{"compound": "monoclinic Ir2Ni2Ge3Si", "space_group": "Pm, #6", "method": "WC", "mean density of states in a window of roughly ±0.2 eV centred on E_F [states/eV per atom]": 0.263}
{"compound": "rhombohedral Y3Pd2Ga7", "space_group": "R-3m, #166", "method": "DFT-r2SCAN", "mean density of states in a window of roughly ±0.4 eV centred on E_F [states/eV per atom]": 0.404}
{"compound": "γ-TiAl", "space_group": "P4/mmm, #123", "system": "uniaxially strained by -0.5% along [001]", "method": "DFT-PBEsol", "computed E_gap [eV]": 0.00, "experimental value": "unstrained TiAl (phase not stated): band gap = 0 eV (metallic, no gap)"}
{"compound": "tetragonal Co2P", "space_group": "I4/mmm, #139", "method": "SevenNet-l3i5 (machine-learned potential)", "V/N [Å3/atom]": 11.6, "experimental value": "Co2P (Pnma): volume = 10.92 Å³/atom (diffraction)"}
{"compound": "orthorhombic Ni3Sb2", "space_group": "Ibam, #72", "system": "+2% (001) biaxial strain, out-of-plane dimension fixed", "method": "SevenNet-0 (machine-learned potential)", "ΔE vs. the undeformed cell [meV/atom]": 9.426, "half-trace of the in-plane stress tensor (compression negative) [GPa]": 4.415}
{"compound": "tetragonal RuIr8", "space_group": "I4/mmm, #139", "method": "DFT-PBEsol", "mean density of states in a window of roughly ±0.2 eV centred on E_F [states/eV per atom]": 0.835}
{"compound": "trigonal RbCuInF6", "space_group": "P312, #149", "method": "DFT (LDA)", "magnetic moment per atom [Bohr magnetons per atom]": 0.11}
{"compound": "orthorhombic CuCrSnSe4", "space_group": "Imma, #74", "method": "DFT-r2SCAN", "computed E_gap [eV]": 0.00, "experimental value": "CuCrSnSe4 (cubic, Fd-3m): band gap = 0.5 eV"}